Simulation summary

CdZnSnSe<sub>4</sub> in I-4 ((001) in-plane biaxial strain of +2%) was studied in hybrid DFT (HSE06), where its calculated smallest direct gap equals 1.757 eV.
ordered Hg<sub>0.25</sub>Mg<sub>0.75</sub>Te in Amm2 (+2% [001] uniaxial strain, lateral dimensions fixed) was studied in DFT (r2SCAN), where its calculated smallest direct gap equals 1.233 eV.
rutile GeO<sub>2</sub> in P4<sub>2</sub>/mnm (+1.6% [001] uniaxial strain, lateral dimensions fixed) was studied in evGW@r2SCAN, where its calculated smallest direct gap equals 4.472 eV. Experiment gives unstrained GeO2 (rutile, P42/mnm) a band gap of 4.68 eV (10 K, optical absorption).
HfSnGe2O8 in Pmmm was studied in evGW0@r2SCAN, where its calculated smallest direct gap equals 3.641 eV.
CdSnP<sub>2</sub> in I-42d (in the unit cell of ZnSnP<sub>2</sub>) was studied in HSE03, where its calculated smallest direct gap equals 1.660 eV. When unstrained CdSnP2 (chalcopyrite, I-42d) is measured, the band gap is 1.17 eV.
27R-SiC in R3m (-3% [1-100] uniaxial strain) was studied in optB86b-vdW, where its calculated smallest direct gap equals 3.133 eV. When unstrained SiC (cubic, F-43m) is measured, the smallest direct gap is 6.0 eV (300 K).
La4Ti3O12 in R-3 was studied in hybrid DFT (HSE06), where its calculated smallest direct gap equals 4.572 eV. As measured, it has a band gap of 3.95 eV (powder, diffuse reflectance onset).
Within r2SCAN0, BeHg<sub>2</sub>STe<sub>2</sub> in P3m1 is found to have a calculated smallest direct gap of 1.229 eV.